Calculated properties

1. La2MgZnTe5 (space group Cmc21, no. 36), Li substitutional on Mg (Li_Mg): HSE06 hybrid DFT (0/-1) charge transition level above the VBM 0.02 eV, (0/-1) charge transition level below the CBM 1.36 eV
2. Sr2AgIrO6(100) slab (space group P-1, no. 2), O-terminated, with O and O beneath: r2SCAN meta-GGA average surface stress (fxx + fyy)/2 (positive in tension) 1.1 N/m
3. 2H-MoS2 (space group P63/mmc), Nb on Mo's site next to P on S's site: HSE06 hybrid DFT M_tot (q = 0) 0 μB, M_tot (q = -1) 1 μB, M_tot (q = -2) 0 μB
4. Ga2O3 (space group C2/m, no. 12), migration of the C interstitial, β-phase, q = +4: r2SCAN meta-GGA migration energy (Em) parallel to [0 1 0] 1.43 eV, upper-bound migration barrier for 2D percolation within the (0 0 1) plane 1.91 eV, three-dimensional diffusion barrier (upper limit) 2.13 eV
5. Zn3Ta2O8 (space group C2/c, no. 15): r2SCAN meta-GGA V/N 12 A^3/atom; vs experiment: volume 12.26 Å³/atom (diffraction)
6. Nd3FeGaSe7(11-20) slab (space group P63, no. 173), Nd-terminated, with Nd and Se beneath: r2SCAN meta-GGA γ_surf 0.7 J/m²
7. Sr3MgTa2O9 (space group P-3m1), (01-12) surface, ending in half a plane of O over SrTaO: r2SCAN meta-GGA perpendicular relaxation of the outermost oxygen atoms away from the slab's central plane 0.27 Å
8. chalcopyrite AgGaSe2(102) slab, Se-terminated, with Ag2Ga2Se2 beneath, from the bulk band edges: r2SCAN meta-GGA IP 5.7 eV
9. BaZn2(AsO4)2 (space group P21/c, no. 14), F substitutional on O (F_O), site 4e at 0.44 0.64 0.62, in the growth that favours it most: r²SCAN with HSE06 band edges ΔEf(q = +1) with the Fermi energy at the VBM -1.76 eV, ΔEf(q = 0) with the Fermi energy at the VBM 1.78 eV, ΔEf(q = -1) with the Fermi energy at the VBM 4.71 eV
10. LaOS(110) slab (space group Cmce, no. 64), La-terminated, with S beneath, from the bulk band edges: r2SCAN meta-GGA conduction band minimum below the vacuum level 1.5 eV
11. CaAl0.4Ga3.6O7 (space group C2/c), random alloy: r2SCAN meta-GGA E_mix 1.2 meV/atom, symmetric Margules parameter W 0.039 eV per shared site, density 4.27 g/cm3, volume in excess of the Vegard's law prediction 0.0 %
12. SnO2, C migration by the interstitial mechanism, rutile, charge +4: RPA+ on r²SCAN's orbitals (remark: this method missed its lab check) energy barrier to migration along [0 0 1] 0.99 eV